How well do first-principles methods describe LaBi2O4I (P4/mmm)?

Lattice constant c
- calculated, r2SCAN: 9.775 Å
- measured: 9.656 Å (diffraction)

Lattice constant a
- calculated, r2SCAN: 4.008 Å
- measured: 4.001 Å (diffraction)

Volume
- calculated, r²SCAN-L: 19.68 Å³/atom
- calculated, SCAN: 19.52 Å³/atom
- calculated, HSE06+D3: 18.53 Å³/atom
- calculated, r²SCAN+D4: 19.41 Å³/atom
- calculated, LDA: 18.51 Å³/atom
- calculated, MS2: 19.31 Å³/atom
- calculated, PBEsol: 19.04 Å³/atom
- calculated, PBE: 20.13 Å³/atom
- calculated, r²SCAN+rVV10: 19.28 Å³/atom
- calculated, BEEF-vdW: 20.47 Å³/atom
- calculated, r²SCANh: 19.52 Å³/atom
- calculated, r2SCAN: 19.66 Å³/atom
- calculated, SevenNet-0 (machine-learned potential): 20.12 Å³/atom
- calculated, HSE06: 19.51 Å³/atom
- measured: 19.32 Å³/atom (diffraction)